{"compound": "(100)-oriented monoclinic Sc5GaN6 surface", "space_group": "C2/m", "system": "thickness t = 6.8 Å", "method": "DFT (PBE)", "electron affinity χ [eV]": 2.8}
{"compound": "monoclinic PbSnS2", "space_group": "C2/m", "method": "PET-OMat-S (machine-learned potential)", "mean atomic volume [Å³/atom]": 26}
{"compound": "hexagonal BiVC2", "space_group": "P6_3mc", "system": "2D slab, 2 ML", "method": "DFT-LDA", "remark": "doubtful", "ionisation energy [eV]": 6.1}
{"compound": "GeSi3", "space_group": "Cmcm", "system": "(001) surface, 3.9 Å film, hydrogen-capped", "method": "SevenNet-0 (machine-learned potential)", "surface energy referenced to the bulk and molecular H2 [J m-2]": 0.014}
{"compound": "(11-20)-oriented rhombohedral NiHgAl4 surface", "space_group": "R-3m", "system": "thickness t = 4.1 Å", "method": "DFT-LDA", "density of states N(E) averaged over approximately E_F ± 0.2 eV [states/eV per atom]": 0.500}
{"compound": "HgTe", "space_group": "F-43m", "system": "(110) surface, 9.2 Å film", "method": "PW91", "ionisation energy [eV]": 4.8, "observed": "HgTe (F-43m): ionisation energy 5.5 eV (photoelectric threshold)"}
{"compound": "(110)-oriented chalcopyrite AgGaS2 surface", "space_group": "I-42d", "system": "thickness t = 6.1 Å", "method": "DFT (PBE)", "ionisation energy [eV]": 6.0}
{"compound": "calcite-type GaBO3", "space_group": "R-3c", "system": "point defect V_{B}⁰, 40-atom supercell", "method": "DFT-LDA", "net spin magnetization integrated over the cell [Bohr magnetons]": 3, "maximum site-projected spin moment [Bohr magnetons]": 0.514}
{"compound": "HfZrTiN3", "space_group": "P3m1", "system": "Sn substituting for Hf, 1 in 4", "method": "optB88-vdW", "remark": "doubtful: it includes the strain energy of another functional's geometry", "substitutional energy [eV]": 7.2}
{"compound": "antiperovskite Sr3SnO", "space_group": "Pm-3m", "method": "PBE+D3(BJ)", "mean atomic volume [Å³/atom]": 27}
{"compound": "tetragonal Ti5C2N3", "space_group": "I4/mmm", "method": "GFN1-xTB (tight binding)", "Hill shear modulus [GPa]": 124.4, "Young's modulus E in the Hill approximation [GPa]": 320.6, "elastic stiffness constant C11 [GPa]": 413.8, "elastic stiffness constant C12 [GPa]": 174.9, "elastic stiffness constant C13 [GPa]": 168.4, "elastic stiffness constant C33 [GPa]": 424.5, "observed": "Ti5C2N3 (alloy, Fm-3m): Young's modulus 459 GPa (298 K, sound velocity); TiC0.40N0.60 (alloy, Fm-3m): shear modulus 199 GPa (296 K, surface Brillouin scattering)"}
{"compound": "(010)-oriented monoclinic InAlGa2P4 surface", "space_group": "Cm", "system": "thickness t = 4.0 Å", "method": "HSE06@PBE", "electron affinity χ [eV]": 3.5}
{"compound": "trigonal ordered Ge0.625Si0.375", "space_group": "P3m1", "system": "point defect As_{Ge} (site 4 of 5), substitution level 1/45", "method": "DFT (PBEsol)", "calculated electronic gap between occupied and empty levels [eV]": 0.000}
{"compound": "2H beta-GaSe", "system": "2D slab, 4 ML", "method": "HSE06@PBE", "ionisation energy [eV]": 5.6, "observed": "GaSe (P-6m2): ionisation energy 5.4 eV (ultraviolet photoemission in ultrahigh vacuum)"}
{"compound": "cubic ordered Sr0.5Ca0.5Cd", "space_group": "Fm-3m", "method": "DFT (PBE)", "density of states N(E) averaged over approximately E_F ± 0.4 eV [states/eV per atom]": 0.734, "Hill shear modulus [GPa]": 15.76, "Young's modulus E in the Hill approximation [GPa]": 39.77, "maximum zone-centre vibrational frequency of the computational cell [1/cm]": 142.1, "Drude ħω_p (rms average over x, y and z) [eV]": 5.041, "direction-averaged ρλ [10⁻¹⁶ Ω m²]": 13.23}
{"compound": "4H-SiC", "system": "point defect Al_{Si} (site 2 of 2), substitution level 1/16", "method": "LAK", "remark": "doubtful: it includes the strain energy of another functional's geometry", "substitutional energy [eV]": 1.8}
{"compound": "orthorhombic ordered Si0.5Ge0.5", "space_group": "Pmma", "method": "DFT (PBE)", "a-axis length [Å]": 3.960, "unit-cell edge length b [Å]": 3.966, "lattice constant c [Å]": 5.597}
{"compound": "(10-10)-oriented D019 MoCo3 surface", "space_group": "P6_3/mmc", "system": "thickness t = 4.4 Å", "method": "RPBE", "remark": "doubtful: it includes the strain energy of another functional's geometry", "surface energy [J m-2]": 2.7}
{"compound": "rhombohedral ordered InTe0.5Se0.5", "space_group": "R3m", "system": "2D slab, 2 ML", "method": "PBE+D3(BJ)", "remark": "doubtful", "ionisation energy [eV]": 5.1}
{"compound": "rhombohedral Al6O", "space_group": "R-3m", "method": "MACE-MPA-0 (machine-learned potential)", "E_form [eV/atom]": -0.5}
{"compound": "monoclinic LuInTa2O8", "space_group": "P2", "method": "r2SCAN+D3(BJ)", "remark": "doubtful: it includes the strain energy of another functional's geometry", "energy of mixing ΔE_mix (reference states: InTaO4 and LuTaO4, both in space group P2/c) [meV per atom]": 10.05}
{"compound": "hexagonal Cd2Mn3O8", "space_group": "P6_3mc", "system": "point defect N_{O} (next to 3 Mn), substitution level 1/16", "method": "DFT (PBE)", "substitutional energy [eV]": 3.5}
{"compound": "(11-20)-oriented hexagonal RuIr surface", "space_group": "P-6m2", "system": "thickness t = 8.1 Å", "method": "PET-OMat-S (machine-learned potential)", "surface energy [J m-2]": 3.1}
{"compound": "LaY2", "space_group": "P-6m2", "system": "Ca substituting for Y (next to 12 Y), 6.25% Ca", "method": "DFT (PBEsol)", "density of states N(E) averaged over approximately E_F ± 0.4 eV [states/eV per atom]": 1.674}